| Formula | Symmetry | Case | Theory | Remark | Result | experiment |
|---|---|---|---|---|---|---|
| Cd₃Mg₂S₄Te | R3m | - | Hartree-Fock | - | computed widest gap near the Fermi level 6.850 eV; computed gap between filled and empty levels 6.850 eV | - |
| ZnN6 | C2 | Si substituting for N (site 6 of 8), 1 in 48 | DD-RSH-CAM | - | computed widest gap near the Fermi level 4.284 eV; computed gap between filled and empty levels 4.284 eV; net spin moment of the cell 1 μB; largest spin moment on one atom 0.304 μB | - |
| Cd₂S₂Te₃Zn₃ | R3m | - | HSE | - | computed widest gap near the Fermi level 0.952 eV; computed gap between filled and empty levels 0.952 eV | - |
| Ba₂H₆Mg | Fm-3m | substitutional Sb on the Mg site (Sb_Mg), on 1 of 8 sublattice sites | HSE | - | computed widest gap near the Fermi level 1.532 eV; computed gap between filled and empty levels 0.753 eV; net spin moment of the cell 1 μB; largest spin moment on one atom 0.072 μB | - |
| BiTeO4 | Cc | - | evGW0@PBEsol | - | computed widest gap near the Fermi level 4.070 eV; computed gap between filled and empty levels 4.070 eV | - |
| rutile SnO2 | P42/mnm | Ru substituting for Sn, 1 in 8 | GW (G0W0@r²SCAN) | - | computed widest gap near the Fermi level 2.002 eV; computed gap between filled and empty levels 2.002 eV | undoped SnO2 (rutile, P42/mnm): band gap = 3.5 eV |
| Cd₃Mg₂Te₆Zn | Cm | neutral Zn antisite on the Mg site (Zn_Mg) (site 2 of 2), 36-atom simulation cell | r²SCAN+D3(BJ)-ATM | - | computed widest gap near the Fermi level 1.677 eV; computed gap between filled and empty levels 1.677 eV | - |
| CoCs₂FS₂ | P-3m1 | substitutional K on the Cs site (K_Cs), on 1 of 8 sublattice sites | evGW0@r²SCAN | - | computed widest gap near the Fermi level 2.033 eV; computed gap between filled and empty levels 2.033 eV | - |
| Pb7HgTe8 | Pmmm | Al substituting for Pb (site 2 of 4), 1 in 14 | HSE | - | computed widest gap near the Fermi level 0.229 eV; computed gap between filled and empty levels 0.000 eV | - |
| Al₂BaS₂Se₂ | Cccm | neutral Li interstitial (Liᵢ), 42-atom simulation cell | r²SCAN+rVV10 | - | computed widest gap near the Fermi level 3.103 eV; computed gap between filled and empty levels 0.314 eV | - |
| orthorhombic lanthanum orthotantalate | - | - | DD-RSH-CAM | - | computed widest gap near the Fermi level 6.227 eV; computed gap between filled and empty levels 6.227 eV | - |
| La2PoH4 | R-3m | neutral La vacancy, 49-atom cell | HSE | - | computed widest gap near the Fermi level 1.539 eV; computed gap between filled and empty levels 0.000 eV | - |
| B3 aluminium arsenide | - | substitutional Sn on the Al site (Sn_Al), on 1 of 27 sublattice sites | HSE | doubtful: the k-mesh, or the interpolation on it, may be too coarse | computed widest gap near the Fermi level 2.104 eV | undoped AlAs (F-43m): band gap = 2.23 eV (4 K) |
| Ga₄In₄SSe₇ | Cm | substitutional Sn on the Ga site (Sn_Ga) (site 1 of 4), on 1 of 8 sublattice sites | HSE06+D3(BJ) | doubtful | computed widest gap near the Fermi level 0.665 eV; net spin moment of the cell 0.000 μB; largest spin moment on one atom 0.001 μB | - |
| delafossite copper(I) aluminate | R-3m | substitutional S on the O site (S_O), on 1 of 14 sublattice sites | HSE | - | computed widest gap near the Fermi level 3.361 eV; computed gap between filled and empty levels 3.361 eV | - |
| AlAsCa₂Ge | P-1 | - | HSE | - | computed widest gap near the Fermi level 0.333 eV; computed gap between filled and empty levels 0.333 eV | - |
| indium orthovanadate-V | - | substitutional Te on the vanadium site (Te_V), on 1 of 4 sublattice sites | PBE0 | doubtful | computed widest gap near the Fermi level 2.883 eV | - |
| InGaZnO4 | R3m | - | WC | - | computed widest gap near the Fermi level 1.301 eV; computed gap between filled and empty levels 1.301 eV | InGaZnO4 (R-3m): band gap = 3.27 eV (powder, optical gap) |
| barium zinc oxide | Cmcm | neutral Zn vacancy defect (Vac_Zn), 32-atom simulation cell | GGA-PBEsol | doubtful: the moment doesn't fit the electron count, so bands are partly filled on this k-mesh | computed widest gap near the Fermi level 2.571 eV; computed gap between filled and empty levels 0.000 eV | - |
| Al4B3P3As4 | R3m | - | RS-DDH | - | computed widest gap near the Fermi level 1.193 eV; computed gap between filled and empty levels 1.193 eV | - |
| Pb2Sn4Se5Te | P3m1 | neutral Pb-on-Se antisite (site 2 of 5), 36-atom cell | r²SCAN-L | doubtful: the cells may differ in a second way, such as a distortion that only some of them made, so their differences needn't come from the stated change | computed widest gap near the Fermi level 0.209 eV; computed gap between filled and empty levels 0.060 eV | - |
| double perovskite Ba₂LuO₆Sb | - | neutral He interstitial (Heᵢ), 40-atom simulation cell | HSE | - | computed widest gap near the Fermi level 5.336 eV; computed gap between filled and empty levels 5.336 eV | - |
| GaAl5N3P3 | P3m1 | - | HSE | - | computed widest gap near the Fermi level 0.249 eV; computed gap between filled and empty levels 0.249 eV | - |
| InS₂Sc | P6₃/mmc | - | CAM-B3LYP+SOC | - | computed widest gap near the Fermi level 3.418 eV; computed gap between filled and empty levels 3.418 eV | - |